First-principles data

formula; symmetry; functional; V/N [A^3/atom]; experiment
perovskite NaVF3; -; r2SCAN+U; 12.2; -
rhombohedral Ca3Ta4O12F2; R-3m; hybrid DFT (HSE06); 13.5; -
tetragonal Bi2O2ICl; P4mm; r2SCAN+rVV10; 21.6; -
monoclinic KBr2Cl; C2/m; r2SCAN+rVV10; 33.9; -
orthorhombic KIO3 (potassium iodate); Pna21; r2SCAN+rVV10; 17.2; KIO3 (P1): volume 17.76 Å³/atom (diffraction)
epsilon-dititanium nitride; P42/mnm; r2SCAN+rVV10; 12.2; volume 12.37 Å³/atom (diffraction)
BaTlPbH; P3m1; r2SCAN+rVV10; 27.8; -
orthorhombic Os3O3Br4Cl2; Immm; optB86b-vdW; 20.2; -